Simulation summary

Crystal & Symmetry & Method & Result & experimental value \\
\hline
NiSi & Pmmn & DFT-r2SCAN & shear modulus 80.9 GPa; Young's modulus 212 GPa; Poisson ratio 0.31; density 6.37 g/cm³; hydrostatic bulk modulus 176 GPa; universal anisotropy index 5.1 & bulk modulus 162 GPa (powder, 300 K, diamond anvil cell XRD to 44 GPa); NiSi (B31 (MnP type), Pnma): density 5.86 g/cm³; NiSi (Pnma): Young's modulus 132 GPa (average in polycrystalline thin film) \\
SrMg2In & Cmcm & DFT-r2SCAN & shear modulus 18.3 GPa; Young's modulus 46.3 GPa; Poisson ratio 0.26; density 3.51 g/cm³; hydrostatic bulk modulus 32.7 GPa; universal anisotropy index 1.1 & - \\
UAl$_3$C$_3$ & P6$_3$/mmc & DFT-r2SCAN & absorption of a small sphere in water (400 to 700 nm) 11 μm²/μm³; absorption of a small sphere in water (700 to 1350 nm) 4.8 μm²/μm³ & - \\
Fr$_2$KGa$_9$ & I$\bar{4}$m2 & DFT-r2SCAN & electron density of states mass 0.50 m_e; effective density of conduction states at 300 K 8.9e+18 per cm³; distance to the next conduction band 0.51 eV; hole mass 0.25 m_e; hole density of states mass 1.4 m_e; effective density of valence states at 300 K 4e+19 per cm³ & - \\
ZrGa$_3$ & Pm$\bar{3}$m & DFT-r2SCAN & formation energy -0.48 eV per atom & - \\
CsSm$_2$AgS$_4$ & Cmcm & r2SCAN+rVV10 & field gradient Vzz (Cs) -3.22 ×10²¹ V/m²; field gradient's asymmetry (Cs) 0.30; quadrupole coupling size (Cs) 0.267 MHz; highest NQR line (Cs) 0.057 MHz; field gradient Vzz (Ag) -4.53 ×10²¹ V/m²; field gradient's asymmetry (Ag) 0.21 & - \\
Ba$_2$CaGa$_2$As$_4$ & C2/m & r2SCAN+rVV10 & elastic constant (C44) 20.1 GPa; elastic constant (C55) 24.9 GPa; elastic constant (C66) 30.5 GPa; elastic constant (C15) 1.2 GPa; elastic constant (C25) -1.7 GPa; elastic constant (C35) 6.4 GPa & - \\
Sc$_6$C$_2$S & P$\bar{3}$1m & DFT-r2SCAN & field gradient Vzz (S) 1.66 ×10²¹ V/m²; field gradient's asymmetry (S) 0.00; quadrupole coupling size (S) 2.78 MHz; highest NQR line (S) 1.39 MHz & - \\
Na$_2$TlBr$_5$ & Cmcm & r2SCAN+rVV10 & hole mass (along c) 0.26 m_e; hole mass (along b) 6.8 m_e; hole mass (along a) 39 m_e & - \\
Ca$_3$La$_4$Co$_2$ & C2/m & DFT-r2SCAN & electrons per atom (filled shells, La 5d) 2.4; band centre from the Fermi level (filled shells, La 5d) -1.47 eV; electrons per atom (filled shells, La 4f) 0.2; band centre from the Fermi level (filled shells, La 4f) -1.45 eV; electrons per atom (filled shells, Co 3d) 8.0; band centre from the Fermi level (filled shells, Co 3d) -1.69 eV & - \\
Zr$_2$Ni$_6$Cu & C2/m & DFT-r2SCAN & colour CIELAB (L*) 81; colour CIELAB (a*) 3; colour CIELAB (b*) 3; colour CIELAB (C*) 4 & - \\
LaMnC & P$\bar{1}$ & DFT-r2SCAN & log moment slope with log volume 2.10; hydrostatic bulk modulus 87.0 GPa & - \\